Simulation summary

Q: What does HSE06 hybrid DFT give for strontium manganese iridium phosphide (SrMnIrP₂) in I4̄m2, #119 (remark: without LO-TO splitting)?
A: The maximum zone-center phonon frequency (no LO-TO splitting) is 419 1/cm.

Task: estimate the r2SCAN meta-GGA result for magnesium zinc selenide (Mg₂Zn₃Se₅) in I4̄m2, #119.
Answer: E_f -1.08 eV per atom

When NiAl (Pm-3m) is measured, the volume is 11.96 Å³/atom (diffraction).
Q: What does r2SCAN meta-GGA give for NiAl in Imma (remark: doubtful: it relaxed to a cell whose proportions differ from the given one's by over 8%)?
A: The volume per atom is 11.9 Å³/atom.

Q: What does DFT (PBEsol) give for Y3Au2In in P4/mmm (+2% biaxial strain in the (100) plane) (remark: without LO-TO splitting)?
A: The maximum zone-center phonon frequency (no LO-TO splitting) is 160 1/cm.

Task: estimate the HSE06 hybrid DFT result for Ba₂SbH in P4/nmm, #129.
Answer: calculated band-gap energy 1.17 eV

Task: estimate the DD-RSH-CAM+SOC result for KTlCu₄Nb₂S₈ in Pm, #6 ((100) in-plane biaxial strain of +2%).
Answer: calculated band-gap energy 3.10 eV

Task: estimate the PET-OMat-S (machine-learned potential) result for intermetallic TaTi₂ in Cmmm, #65 (remark: without LO-TO splitting).
Answer: maximum zone-center phonon frequency (no LO-TO splitting) 215 1/cm

When Cs2ZrCl6 (Fm-3m) is measured, the formation enthalpy is -1992 kJ/mol, or -2.294 eV/atom (298 K).
Q: What does HSE06 hybrid DFT give for cesium zirconium chloride (Cs₂ZrCl₆) in P3̄m1, #164?
A: The E_f is -2.16 eV per atom.

Q: What does r2SCAN meta-GGA give for InGaPSb in R3m, #160 (ε_[0001] = +3.6%, uniaxial)?
A: The lowest zone-center optical phonon frequency (negative if imaginary) is 36.30 1/cm.

Task: estimate the r2SCAN meta-GGA result for Pb₂SeS₃ in Pm, #6.
Answer: E_f -0.38 eV per atom

In experiments on Ba2BiSb2 (Immm), the volume is 36.55 Å³/atom (293 K, diffraction).
Task: estimate the r2SCAN meta-GGA result for barium bismuth antimonide (Ba₂BiSb₂) in Immm, #71.
Answer: volume per atom 37.3 Å³/atom

Task: estimate the r2SCAN meta-GGA result for sodium calcium aluminum sulfide (NaCa₂AlS₄) in I4̄2m, #121.
Answer: static k value 8.1

Q: What does r2SCAN+D3(BJ) give for In₂Al₅P₃Bi₄ in R3m, #160?
A: The calculated band-gap energy is 0.00 eV.

Task: estimate the r2SCAN-L result for intermetallic Ta₂Zr₅ in I4/mmm, #139.
Answer: average DOS within approximately ±0.2 eV of the Fermi level 1.487 states/eV per atom

Q: What does DFT (PBEsol) give for K₂GeSnBi₂ in P3m1, #156?
A: The lowest zone-center optical phonon frequency (negative if imaginary) is 26.72 1/cm.

Q: What does r2SCAN meta-GGA give for BaSiF₆ in Fm3̄m, #225?
A: The average electronic part of the relative permittivity is 1.747, the zero-frequency electronic refractive index (directional average) is 1.322 and the refractive index difference ne − no is 0.000.

Task: estimate the PET-MAD-S 1.6 (machine-learned potential) result for Hg8S7Se in P3m1.
Answer: elastic constant C44 10.21 GPa, Hill-averaged Poisson ratio 0.390, longitudinal sound velocity vl (polycrystalline) 3.052 km s⁻¹, S-wave velocity of the polycrystalline material 1.295 km s⁻¹ and Debye temperature from elastic wave velocities 146.1 K

Task: estimate the GFN1-xTB (tight binding) result for laitakarite (Bi₄Se₂S) (at a pressure of 4.5 GPa) (remark: without LO-TO splitting).
Answer: maximum zone-center phonon frequency (no LO-TO splitting) 294 1/cm

Q: What does GAM give for Ba4P2ClBr in P2/m (remark: doubtful)?
A: The reciprocal of the direction-averaged inverse hole effective mass is 1.833 mₑ.

Q: What does DFT (PBEsol) give for intermetallic MoPtNi₂ in I4̄m2, #119?
A: The E_f is -0.21 eV per atom.

Q: What does HSE06+D3(BJ) give for ZrGeS₃Se in Cmc2₁, #36?
A: The me* is 0.56 mₑ.

Task: estimate the DFT (PBEsol) result for Y2ZnGa3 in P3m1 (remark: without LO-TO splitting).
Answer: maximum zone-center phonon frequency (no LO-TO splitting) 227 1/cm

Task: estimate the PBEsol+D3(BJ) result for barium hafnium selenide (Ba₂HfSe₄) in I4/mmm, #139.
Answer: E_f -1.76 eV per atom

Q: What does r2SCAN+D3(BJ) give for cadmium zirconium oxide (Cd₂ZrO₄) in Imma, #74?
A: The lowest zone-center optical phonon frequency (negative if imaginary) is 47.45 1/cm, the average electronic part of the relative permittivity is 4.363 and the zero-frequency electronic refractive index (directional average) is 2.089.